We ran PET-OMAD-S (machine-learned potential) on rock salt LiBr and found that its cell volume per atom is 19.8 A^3/atom. Experiment gives it a volume of 20.81 Å³/atom (diffraction).